monoclinic NbPdSi$_{2}$ [P2$_{1}$/m], at 6 GPa by PBEsol => unit-cell edge length a 4.807 Å, unit cell dimension b 3.428 Å, lattice parameter c 7.015 Å, density ρ 7.346 g/cm^3, average nearest-neighbor distance 2.395 Å, Nb-site bond length averaged over the 7 nearest neighbours 2.623 Å
orthorhombic ordered Zr$_{0.5}$Ti$_{0.5}$Si$_{2}$ [Amm2], +1.2% biaxial strain in the (001) plane by SevenNet-0 (machine-learned potential) => cell volume per atom 15.9 Å3/atom
epsilon-triiron nitride by PBEsol (remark: doubtful) => E$_{form}$ -0.18 eV/atom
tetragonal Lu$_{2}$BiAlO$_{6}$ [I4/m] by TPSS (remark: doubtful) => orientationally averaged effective hole mass (harmonic average) 2.450 m₀
rhombohedral Rb$_{2}$VTe$_{3}$O$_{12}$ [R-3m] by PBE+U => E$_{form}$ -1.83 eV/atom
h-BN [P63/mmc], -2.4% biaxial strain in the (0001) plane by LDA => strain energy 38.59 meV per atom, average in-plane normal stress (+ tensile, − compressive) -32.24 GPa
orthorhombic BTO, at 3 GPa by PBEsol => cell volume per atom 12.5 Å3/atom; vs experimental value: BaTiO3 (Amm2) at ambient pressure: volume 12.85 Å³/atom (diffraction)
orthorhombic TiWGe$_{2}$Si$_{2}$ [Amm2] by PET-OMat-S (machine-learned potential) => cell volume per atom 14.8 Å3/atom
monoclinic lutetium orthophosphate [P2$_{1}$/c] by HSE06@PBE => calculated energy band gap 7.71 eV; vs experimental value: LuPO4 (I41/amd): optical gap 8.6 eV (host exciton creation energy)
TiS2, sheet by r²SCAN => IP 6.09 eV
monoclinic K$_{2}$TaNbO$_{6}$ [Pm] by MACE-MPA-0 (machine-learned potential) => E$_{form}$ -2.71 eV/atom
β-Si3N4 [P63/m], +0.8% biaxial strain in the (0001) plane by PBEsol => wavenumber of the lowest-lying optical phonon at the Brillouin zone centre (negative if imaginary) 179.3 cm⁻¹, average high-frequency dielectric constant 4.326; vs experimental value: unstrained Si3N4 (P63/m): electronic permittivity 4